First-principles data

Al3Cu (I4/mmm, tetragonal) was studied in PET-OMAD-S (machine-learned potential), where its bulk modulus equals 89 GPa.
Within DFT (PBEsol), NaCl-type calcium monosulfide (at 2 GPa) is found to have a bulk modulus of 70 GPa. Experimentally, CaS (oldhamite, Fm-3m) has a bulk modulus of 56.7 GPa (XRD under pressure).
Within r2SCAN meta-GGA, alpha-MoB2 (P6/mmm) (on the lattice of NbB2) is found to have a bulk modulus of 248 GPa. Measurements on MoB2 (P6/mmm) find a bulk modulus of 317 GPa (powder, synchrotron XRD in a diamond anvil cell to 32.1 GPa).
Ta2WN3 (P-6) was studied in r2SCAN meta-GGA, where its bulk modulus equals 330 GPa.
Within PET-OMAD-S (machine-learned potential), TaHfC2 (P4/mmm) is found to have a bulk modulus of 268 GPa.
BeSeTeZn (R3m, rhombohedral) (+2% uniaxial strain along [0001]) was studied in DFT (PBEsol), where its bulk modulus equals 60 GPa.
Ba3Zn2Cd (P-3m1) was studied in PET-OMAD-S (machine-learned potential), where its bulk modulus equals 23 GPa.
cubic trisodium antimonide was studied in DFT (PBEsol), where its bulk modulus equals 23 GPa.
Al2GaNP2 (P3m1, trigonal) was studied in PET-MAD-S 1.6 (machine-learned potential), where its bulk modulus equals 100 GPa.
AlAsIn2N2 (I-4m2, tetragonal) was studied in DFT (PBEsol), where its bulk modulus equals 110 GPa.
Within DFT (PBEsol), WAlN2 (P3m1) is found to have a bulk modulus of 253 GPa.
CsCl-type AgLi (Pm-3m, cubic) was studied in PET-OMAD-S (machine-learned potential), where its bulk modulus equals 48 GPa.
B6Sc2Zr (R-3m, rhombohedral) was studied in DFT-LDA, where its bulk modulus equals 228 GPa.
NaInSe2 (R-3m) (-1.2% biaxial strain in the (0001) plane) was studied in DFT (PBEsol), where its bulk modulus equals 46 GPa.
Within DFT (PBEsol), AuInPdSn (P3m1, trigonal) is found to have a bulk modulus of 106 GPa.
AlBN2 (P-4m2, tetragonal) (+4.5% biaxial strain in the (001) plane) was studied in DFT (PBEsol), where its bulk modulus equals 216 GPa.
Within DFT (PBEsol), rock-salt KCl (Fm-3m) is found to have a bulk modulus of 19 GPa. Experimentally, it has a bulk modulus of 17.4 GPa (ultrasonic).
zinc-blende boron antimonide was studied in DFT (PBEsol), where its bulk modulus equals 106 GPa.
NiAgCu2 (P4/mmm) was studied in r2SCAN meta-GGA, where its bulk modulus equals 156 GPa.
Within PET-OMAD-S (machine-learned potential), OSSn (P213, cubic) is found to have a bulk modulus of 106 GPa.
Within PET-MAD-S 1.6 (machine-learned potential), Al5RhW2 (P4/mmm, tetragonal) is found to have a bulk modulus of 166 GPa.
TaWGe4 (P4/mmm) was studied in r2SCAN meta-GGA, where its bulk modulus equals 176 GPa.
Within DFT (PBEsol), Al2BSb3 (P3m1, trigonal) is found to have a bulk modulus of 62 GPa.
Within DFT (PBEsol), niobium monophosphide (I41md, tetragonal) is found to have a bulk modulus of 203 GPa. As measured, it has a bulk modulus of 207 GPa (synchrotron XRD in a diamond anvil cell).
ZrVC2 (P4/mmm) was studied in DFT (PBEsol), where its bulk modulus equals 259 GPa.
Within PET-OMAD-S (machine-learned potential), HfCo2Si2 (I4/mmm) is found to have a bulk modulus of 189 GPa.
Within PET-OMAD-S (machine-learned potential), BeZn3Te4 (P-43m) is found to have a bulk modulus of 52 GPa.
antifluorite disodium telluride (-2% uniaxial strain along [001]) was studied in DFT (PBEsol), where its bulk modulus equals 21 GPa.
Within DFT (PBEsol), Al2CoRu (P4/mmm, tetragonal) (1 + 1 superlattice) is found to have a bulk modulus of 203 GPa.
nickel sulphide (P42/mmc, tetragonal) was studied in DFT (PBEsol), where its bulk modulus equals 121 GPa. Experimentally, NiS (NiAs type, P63/mmc) has a bulk modulus of 156 GPa (isothermal, powder XRD).
Na (P63/mmc) was studied in DFT (PBEsol), where its bulk modulus equals 9 GPa. When Na (Im-3m) is measured, the bulk modulus is 6.8 GPa (300 K).
K4Cl3F (Pm-3m) was studied in PET-OMAD-S (machine-learned potential), where its bulk modulus equals 20 GPa.